| compound | space group | case | functional | remark | result | experiment |
|---|---|---|---|---|---|---|
| Sr3Bi2O8 | R-3m, No. 166 | in the Sr3V2O8 lattice | DFT-HSE06 | - | computed Eg^dir 3.003 eV | - |
| HgGeTe | C2/m, No. 12 | external pressure of 0.5 GPa | DFT-PBEsol | - | unit-cell edge length a 19.22 angstrom; lattice parameter b 4.018 angstrom; lattice parameter c 4.375 angstrom; density 7.879 g/cm^3; average distance from each atom to its closest neighbor 2.829 angstrom; minimum first-shell coordination distance d_min of Hg 2.903 angstrom | - |
| reidite (ZrSiO4) | I41/a | - | DFT-PBEsol | - | computed band-gap energy 4.24 eV | ZrSiO4 (I41/amd): band gap = 7.1 eV (estimate from synchrotron-excited luminescence spectra) |
| NbMoO5 | P4/nmm, No. 129 | - | SCAN | doubtful: it includes the strain energy of another functional's geometry | E_form -2.40 eV per atom | - |